First-principles data

When AlAsSiS (P3m1) (+0.5% isotropic strain within the (0001) plane) is calculated with rMGGAC, the mean electron effective mass is 0.60 m_e.

When W5Te8 (C2/m) (+1.5% axial strain in the [001] direction) is calculated with r2SCAN+rVV10, the density of states within about 0.4 eV of the Fermi level is 0.542 states/eV per atom.

We ran HSE06 on Pd4ZrHf3Ge4 (Pm) (-0.5% isotropic strain within the (001) plane) and found that its volume is 16.7 Å³/atom.

When tetragonal SiS2 (I-42d) (at p = 1.5 GPa) is calculated with HSE06, the mean electron effective mass is 0.47 m_e.

When Cu3SrGe4O12 (Im-3) is calculated with B3PW91, the net magnetic moment is 0.15 μB/atom.

When Pb2WMoHf4 (P4/mmm) is calculated with PBEsol, the volume is 19.9 Å³/atom.

When InNiAu2 (I4/mmm) is calculated with HSE06, the calculated band gap is 0.00 eV.

We ran WC on MoCo4Ga3 (P4/mmm) and found that its density of states within about 0.2 eV of the Fermi level is 0.642 states/eV per atom.

When CO2 (Pnma) (at p = 2 GPa) is calculated with r2SCAN+D3(BJ), the calculated band gap is 7.38 eV.

We ran SevenNet-0 (machine-learned potential) on IrLa2Ge (P2_1/m) (remark: doubtful: it relaxed to a cell whose proportions differ from the given one's by over 8%) and found that its bulk modulus is 65 GPa.

When HfPbSiO5 (C2/c) (-0.75% isotropic strain within the (100) plane) is calculated with HSE06 (remark: doubtful), the mean electron effective mass is 1.32 m_e.

When Na2CsSbSe4 (I-42m) is calculated with MACE-MPA-0 (machine-learned potential), the volume is 35.5 Å³/atom.

We ran BLYP on GaNiCoTa (F-43m) and found that its volume is 13.8 Å³/atom.

We ran rMS-RPBEl on Pt4UB (P6/mmm) (biaxially strained by +1.5% in the (11-20) plane, cell otherwise fixed) (remark: doubtful: the cells may be in different spin or electronic states, so their differences needn't come from the stated change) and found that its net magnetic moment is 0.37 μB/atom.

We ran HSE06 on Y3ScGeBiTe2 (Pm) and found that its calculated band gap is 0.00 eV.

We ran HSE06 on Zn3Hg2S4Se (I-4m2) and found that its calculated smallest direct gap is 1.281 eV.

When La2Fe3ZnSb4 (P-4m2) is calculated with SOGGA, the volume is 20.2 Å³/atom.

When HfW4Se10 (P-3m1) is calculated with GFN1-xTB (tight binding), the density of states within about 0.4 eV of the Fermi level is 0.517 states/eV per atom.

We ran BEEF-vdW on NaCaLuH6 (P-6) (-0.8% biaxial strain in the (11-20) plane) and found that its mean electron effective mass is 1.09 m_e.

When GaZn2AuBa (I4mm) is calculated with HSE06, the density of states within about 0.2 eV of the Fermi level is 0.486 states/eV per atom, the elastic constant C11 is 99.06 GPa, the elastic constant C12 is 15.32 GPa, the elastic constant C13 is 46.37 GPa, the elastic constant C33 is 74.00 GPa and the elastic constant C44 is 24.88 GPa.

We ran r2SCAN on Ru3HfC (Pm-3m) (-0.8% isotropic strain within the (110) plane) and found that its density is 12.39 g/cm³, its mean distance to the nearest neighbour is 2.186 Å, its shortest distance from Hf to its first shell of neighbours is 2.847 Å, its longest distance from Hf to its first shell of neighbours is 2.886 Å and its strain normal to the (110) plane is 0.556 %.

We ran SevenNet-l3i5 (machine-learned potential) on Co7Al (Fm-3m) (+1.6% biaxial strain in the (001) plane) and found that its volume is 11.1 Å³/atom.

When Ir12PtNi (P-1) is calculated with r2SCAN, the density of states within about 0.4 eV of the Fermi level is 1.022 states/eV per atom.

When OsTaTi2 (P4/mmm) is calculated with PBEsol+DMFT, the calculated band gap is 0.00 eV.

We ran MS1 on Al2BeSiN4 (I-42m) and found that its mean electron effective mass is 0.37 m_e.

We ran vdW-DF2 on Mg3Pt2 (P-3m1) (remark: without LO-TO splitting) and found that its highest zone-center phonon frequency is 261 cm-1.

When Cd3Mg2S5 (I-4m2) is calculated with PBEsol+D3(BJ), the hole mass (harmonic mean over directions) is 0.479 m_e.

We ran HSE06 on B5PAs4 (R3m) (remark: doubtful: it includes the strain energy of another functional's geometry) and found that its formation energy is -0.19 eV/atom.

When Ni2Co3Fe3 (Fmmm) (cell parameters taken from Fe3Co3Pd2) is calculated with r2SCAN (remark: doubtful: it relaxed to a cell whose proportions differ from the given one's by over 8%), the density of states within about 0.2 eV of the Fermi level is 0.753 states/eV per atom, the spin polarisation near the Fermi level is -59.87 % and the largest spin moment on one atom is 3.190 μB.

When Ni4RhTa (F-43m) (-2% isotropic strain within the (111) plane) is calculated with r2SCAN, the calculated band gap is 0.00 eV.

Measurements on ScCuO2 (R-3m) find an optical gap of 3.88 eV (3-layer polytype, powder, UV-vis absorption spectra). When delafossite ScCuO2 (R-3m) is calculated with PBEsol, the calculated band gap is 2.18 eV.

We ran r2SCAN on TaBa2O4 (I4/mmm) (-0.8% axial strain in the [001] direction) and found that its volume is 16.0 Å³/atom.